First-principles data

Formula, Space group, System, Functional, Remark, Result, experimental value
GaS, -, sheet, revPBE+D3(BJ), -, electron affinity χ 3.64 eV, -
MnRhNiGe, F-43m, -, PBE, -, atomic volume 13.3 Å3/atom, -
ordered Sn0.5Ge0.5Se0.25Te0.75, "Pm, #6", [100] axis strained uniaxially by -2.25%, rev-vdW-DF2, -, atomic volume 28.7 Å3/atom, -
ordered AgGa0.5Al0.5S2, "Aem2, #39", -, PBEsol, doubtful: it includes the strain energy of another functional's geometry, energy relative to the ordered I-4 structure 58.68 meV atom⁻¹, -
LaMn2Si2, "I4/mmm, #139", -, PBEsol, -, atomic volume 16.5 Å3/atom, volume 18.03 Å³/atom (diffraction)
Mo2SeS3, -, "sheet, -2.4% uniaxial strain along a shortest lattice vector", HSE06@PBE, doubtful, ionization energy 5.62 eV, -
NaLi2F3, "Immm, #71", -, PBE+D3(BJ), -, directional harmonic mean hole mass ⟨1/m_h*⟩⁻¹ 2.316 m0, -
ordered W0.5Mo0.5Se2, "P-6m2, #187", "biaxial ε_∥ = +3.6%, (0001) plane", r2SCAN+rVV10, -, atomic volume 21.9 Å3/atom, -